DFT results

MACE-MPA-0+D3(BJ) (machine-learned potential) gives ZrTiS$_4$ [P-3m1] (under biaxial strain of -2.4% in the (0001) plane) (remark: without LO-TO splitting) a highest phonon wavenumber at q = 0 (without LO–TO splitting) of 364 cm^-1.

DFT (r2SCAN) gives SiGe [C2/c] a D(E) averaged from about 0.2 eV below to about 0.2 eV above E$_F$ of 0.086 states/eV per atom.

DFT-PBEsol predicts that a free-standing 2D crystal of HfZrSn$_2$Te$_8$ (strained -0.75% along both in-plane axes) has a D(E) averaged from about 0.2 eV below to about 0.2 eV above E$_F$ of 0.403 states/eV per atom, a strain-induced change in total energy of 1.206 meV/atom and an avg. in-plane σ$_{2D}$ (tension > 0) of -0.462 N/m.

DFT-PBEsol gives Hf$_3$Co$_3$GeSi$_2$ [P-6] (sheared by +2.25% between the [11-20] and [0001] axes) a ⟨d$_{NN}$⟩ of 2.478 Å, a distance from cobalt to the closest atom in its first coordination shell of 2.385 Å and a longest Co bond length in the first coordination shell of 3.069 Å.

DFT-PBE predicts that LaPdFeGe$_2$ [F222] (under biaxial strain of -0.8% in the (001) plane) has a D(E) averaged from about 0.4 eV below to about 0.4 eV above E$_F$ of 0.750 states/eV per atom and a largest single-site spin moment (m$_{max}$) of 2.141 Bohr magnetons.

SevenNet-l3i5 (machine-learned potential) gives BaZr3O6 [R32] (remark: doubtful: it relaxed to a cell whose proportions differ from the given one's by over 8%) an average volume per atom of 14.4 Å³/atom.

hybrid DFT (HSE06) gives a free-standing 2D crystal of BiSc$_3$Se$_2$Te$_4$ a computed energy gap of 1.43 eV.

DFT (r2SCAN) predicts that NaCl-type TlBr has a mean high-frequency relative permittivity of 4.518, an orientationally averaged refractive index in the long-wavelength limit of 2.126 and a birefringence (n$_e$ − n$_o$) of 0.000. As measured, TlBr (Pm-3m) has an electronic permittivity of 5.4 (square of refractive index) and a refractive index of 2.35 (at 750 nm).

DFT-PBE gives Mg$_2$Zn$_2$TeSe$_3$ [Fmm2] a computed E$_g$^dir of 1.530 eV.

MACE-MPA-0+D3(BJ) (machine-learned potential) predicts that WMoSe$_4$ [Pmma] (+3% biaxial strain parallel to (100), zero out-of-plane strain) has a strain-induced change in total energy of 26.73 meV/atom and a mean in-plane stress (negative in compression) of 6.495 GPa.

DFT-PBEsol predicts that B2 MgAg [Pm-3m] (under 4 GPa pressure) has a D(E) averaged from about 0.2 eV below to about 0.2 eV above E$_F$ of 0.265 states/eV per atom, an average Fermi velocity of 13.38 10⁵ m/s and a temperature of fusion (T$_{fus}$) of 1329 K. When MgAg (Pm-3m) at ambient pressure is measured, the melting point is 1093 K.

DFT-PBEsol gives rhodochrosite (manganese(II) carbonate) (remark: not the ground state) a largest single-site spin moment (m$_{max}$) of 4.502 Bohr magnetons. Experiment gives it an ordered moment of 5 μB (calcite, for Mn).